Calculated properties

With HSE06@PBE, we obtain for Tl3AsS3 (R3m) (-1.6% biaxial strain in the (0001) plane) a computed electronic band gap of 1.26 eV.
Calculations on monoclinic TiMnSe4 (C2/m) with HSE yield a computed electronic band gap of 0.00 eV.
Calculations on trigonal CTi2 (P-3m1) (on the lattice of CV2) with MS0 yield a computed electronic band gap of 0.00 eV.
With HSE06+D3(BJ), we obtain for monoclinic C6H8N2 (P21/c) (at 1.5 GPa) a computed electronic band gap of 3.86 eV.
With r²SCAN, we obtain for monoclinic BaHgIn (C2/m) (on the lattice of BaZnIn) a computed electronic band gap of 0.00 eV.
With HSE, we obtain for triclinic Cd4Hf3SnO12 (P-1) (-1.5% uniaxial strain along [001]) a computed electronic band gap of 3.78 eV.
Calculations on orthorhombic TiSiC2 (Pmc21) (on the lattice of HfSiC2) with r²SCAN yield a computed electronic band gap of 0.74 eV.
With r²SCAN, we obtain for monoclinic Ti3Si4 (C2/m) a computed electronic band gap of 0.00 eV.
With r²SCAN, we obtain for Pt3Te2 (R32) (+1.5% biaxial strain in the (11-20) plane) a computed electronic band gap of 0.00 eV.
Calculations on tetragonal Ti4NbN5 (I4/mmm) (on the lattice of Ti4CrN5) with HSE yield a computed electronic band gap of 0.00 eV.
Calculations on monoclinic Au2SiO3 (P21/m) with GW (G₀W₀@HSE06) yield a computed electronic band gap of 2.86 eV.
With HISS+SOC, we obtain for tetragonal Y2OsPt3Si4 (P-4m2) (-2.4% biaxial strain in the (001) plane) a computed electronic band gap of 0.00 eV.
With evGW0@r²SCAN, we obtain for rhombohedral Ba2LaTaO6 (R-3) (-0.75% uniaxial strain along [1-100]) (remark: doubtful: the cells may differ in a second way, such as a distortion that only some of them made, so their differences needn't come from the stated change) a computed electronic band gap of 5.39 eV.
Calculations on monoclinic CuTi2Te4 (C2/m) with N12 yield a computed electronic band gap of 0.00 eV.
Calculations on CoAg (R-3m) (spins ferromagnetic) with rSCAN yield a computed electronic band gap of 0.00 eV.
With GGA-PBEsol, we obtain for orthorhombic AgSnBi (Fddd) (on the lattice of AuSnBi) a computed electronic band gap of 0.00 eV.
With GGA-PBEsol, we obtain for orthorhombic RhFeBi2O8 (Cmmm) a computed electronic band gap of 0.00 eV.
With DFT-LDA, we obtain for C40H42 (P-1) (at 1 GPa) a computed electronic band gap of 1.32 eV. Experiment gives C40H42 (P-1) an optical gap of 2.47 eV (film, optical absorption onset).
With vdW-DF3-opt2, we obtain for tetragonal ScZr4TiSi4 (P4/m) a computed electronic band gap of 0.00 eV.
Calculations on monoclinic Cu2ZnSi2 (C2/m) (+1% biaxial strain in the (001) plane) with r²SCAN+D4 yield a computed electronic band gap of 0.00 eV.
With r²SCAN, we obtain for hexagonal Co7Pd2 (P-62m) a computed electronic band gap of 0.00 eV.
With TASK, we obtain for tetragonal Ce2CuRuSi2 (P-4m2) a computed electronic band gap of 0.00 eV.
Calculations on triclinic CaLa3Pt2Si2 (P-1) with HSE yield a computed electronic band gap of 0.00 eV.
With DFT-LDA, we obtain for monoclinic CaMg5ZnCu (C2/c) a computed electronic band gap of 0.00 eV.